When TaMoNiAl (space group F-43m) is calculated with LDA (remark: doubtful: it includes the strain energy of another functional's geometry), the heat of formation is -0.1 eV atom⁻¹. We ran r2SCAN on rhombohedral Zn3CdMg3O7 (space group R3m) ((0001) plane strained biaxially by -1.2%) and found that its strain component in the direction normal to (0001) is 0.859 %. We ran revTPSS on rhombohedral Pb3Ge3Si2 (space group R3m) and found that its electronic DOS in a window of about ±0.2 eV centered on the Fermi energy is 0.296 states/eV per atom. We ran PBEsol on hexagonal CoTi6S2 (space group P-62m) ([0001]–[1-100] shear strain: +5.4%) and found that its electronic DOS in a window of about ±0.2 eV centered on the Fermi energy is 0.688 states/eV per atom, its strain-induced change in total energy is 12.69 meV/atom and its τ is 5.356 GPa. We ran SevenNet-l3i5 (machine-learned potential) on tetragonal AlPrBaO4 (space group I4mm) (remark: doubtful: it relaxed to a cell whose proportions differ from the given one's by over 8%; without LO-TO splitting) and found that its highest Γ-point phonon frequency is 613 cm-1. When trigonal Cu2Co (space group P-3m1) ((0001) plane strained biaxially by +1.5%) is calculated with PBEsol, the strain component in the direction normal to (0001) is -0.974 %. When beta-Y2Si2O7 is calculated with HSE06, the ρ_calc is 4.014 g cm⁻³, the average nearest-neighbor distance ⟨d_NN⟩ is 1.739 Å, the lattice parameter a is 6.863 Å, the b is 8.998 Å, the c is 4.737 Å and the interaxial angle β in the conventional cell is 101.9 degrees. Experimentally, it has a density of 4.02 g/cm³ (β, theoretical (X-ray) density) and a = 6.873, b = 8.97, c = 4.718 Å (298 K, on the paper's own axes). We ran SevenNet-l3i5 (machine-learned potential) on CsNdO2 (space group R-3m) and found that its minimum optical phonon frequency ω_min at the Γ point (imaginary modes negative) is 44.92 cm-1. When monoclinic PbBa2O2S2 (space group P21/m) (in the Ba2GeO2S2 lattice) is calculated with PBEsol, the orientationally averaged effective hole mass (harmonic average) is 0.801 m_0. We ran r2SCAN on In5MnPt6 (space group Immm) and found that its total magnetic moment per atom is 0.4 μB per atom. We ran r2SCAN+D3(BJ) on orthorhombic CF4 (space group Cmc21) and found that its atomic volume is 12 Å3/atom. When CF4 (C2/c) is measured, the volume is 13.32 Å³/atom (diffraction). When Cd3Be2S5 (space group Imm2) is calculated with PET-OMat-S (machine-learned potential), the bulk elastic modulus is 65 GPa.